DFT results

PBE+D3(BJ) run on W2Se3Te [Imm2, orthorhombic], -0.5% biaxial strain in the (010) plane finished: lattice constant a = 3.319 Å, unit cell dimension b = 26.28 Å, lattice parameter c = 5.739 Å, density = 9.717 g/cm³, average nearest-neighbor distance ⟨dNN⟩ = 2.565 Å, min. Se–1NN distance = 2.528 Å
GW (G0W0@PBE) run on Na3Cl2Br [P-6m2, hexagonal], +1.5% biaxial strain in the (0001) plane finished: calculated minimum direct band gap = 6.519 eV
PBE run on copper magnesium tin sulfide [I-4, tetragonal] finished: lattice constant a = 5.509 Å, lattice parameter c = 11.15 Å, density = 3.909 g/cm³, average nearest-neighbor distance ⟨dNN⟩ = 2.361 Å, min. Mg–1NN distance = 2.462 Å, distance from magnesium to the furthest atom in its first coordination sphere = 2.462 Å
PBE run on NiCu [P-6m2] finished: cell volume per atom = 11 Å3/atom
PBEsol run on NbWGeSi3 [Amm2, orthorhombic] finished: cell volume per atom = 14 Å3/atom
vdW-DF-cx run on In3PAs2 [Pmm2, orthorhombic], +2% biaxial strain in the (001) plane finished: calculated Eg = 0.0 eV [expt.: unstrained In3PAs2 (alloy, F-43m): band gap = 0.7 eV (0 K, transmission edge and photoluminescence)]
PBE run on La2BiAl3O9 (lanthanum bismuth aluminum oxide) [P-3m1, trigonal] finished: bulk modulus K = 190 GPa
PBEsol run on In3GaO6 (indium gallium oxide) [R3, rhombohedral], +0.75% biaxial strain in the (0001) plane finished: lattice constant a = 5.420 Å, lattice parameter c = 14.09 Å, density = 7.091 g/cm³, average nearest-neighbor distance ⟨dNN⟩ = 2.054 Å, min. O–1NN distance = 1.979 Å, distance from oxygen to the furthest atom in its first coordination sphere = 2.277 Å